Task: estimate the DFT (PBEsol) result for In2Se in C2/m (at 4 GPa).
Answer: volume 23.8 Å³/atom

Q: What does PBEsol0 give for OsSbP in Pmn2₁?
A: The volume is 17.4 Å³/atom.

Task: estimate the DFT (PBEsol) result for ZrPt2Si3 in I4/mmm.
Answer: volume 16.1 Å³/atom

Task: estimate the r2SCAN meta-GGA result for lanthanum ferrite in R3̄c (spins parallel) (remark: doubtful).
Answer: volume 12.2 Å³/atom
When LaFeO3 (Pnma) is measured, the volume is 12.10 Å³/atom (50 K, diffraction).

Q: What does PET-OMat-S (machine-learned potential) give for intermetallic Ta₇Fe in Im3̄m?
A: The volume is 17.3 Å³/atom.

Q: What does HSEsol give for intermetallic Nb₅Pd₂ in I4/mmm?
A: The volume is 16.6 Å³/atom.

Task: estimate the SevenNet-0+D3(BJ) (machine-learned potential) result for C₂F₆Hg₂O₆S₂ in P1̄ (at 6 GPa).
Answer: volume 11.5 Å³/atom
Measurements on C2F6Hg2O6S2 (P-1) at ambient pressure find a volume of 15.53 Å³/atom (diffraction).

Q: What does SCAN give for SrBi₂PbO₆ (strontium bismuth lead oxide) in R3?
A: The volume is 16.2 Å³/atom.

Q: What does PET-MAD-S 1.6+D3(BJ) (machine-learned potential) give for stibnite antimony trisulfide in Pnma (+1.5% uniaxial strain along [001])?
A: The volume is 24.7 Å³/atom.
As measured, unstrained Sb2S3 (Pnma) has a volume of 24.36 Å³/atom (diffraction).

Q: What does r2SCAN meta-GGA give for HfZr₂Pd₄As₄ (hafnium zirconium palladium arsenide) in Pm?
A: The volume is 18.2 Å³/atom.

Task: estimate the DFT (PBEsol) result for K₂CaMnV₂O₈ in P3̄m1.
Answer: volume 13.5 Å³/atom

Task: estimate the rSCAN result for Be2SeS in P-4m2.
Answer: volume 15.8 Å³/atom

Task: estimate the r2SCAN+D3(BJ) result for COS in R3m (at 1 GPa).
Answer: volume 18.7 Å³/atom

Q: What does DFT (PBEsol) give for ScNb4Fe5 in P4/mmm?
A: The volume is 14.0 Å³/atom.

Q: What does PET-OMat-S (machine-learned potential) give for Mg₂Be₄Se₃Te₃ in P3m1?
A: The volume is 23.3 Å³/atom.

Task: estimate the PET-MAD-S 1.6 (machine-learned potential) result for Li6UO6 in R-3.
Answer: volume 11.5 Å³/atom
When Li6UO6 (R-3m) is measured, the volume is 11.35 Å³/atom (diffraction).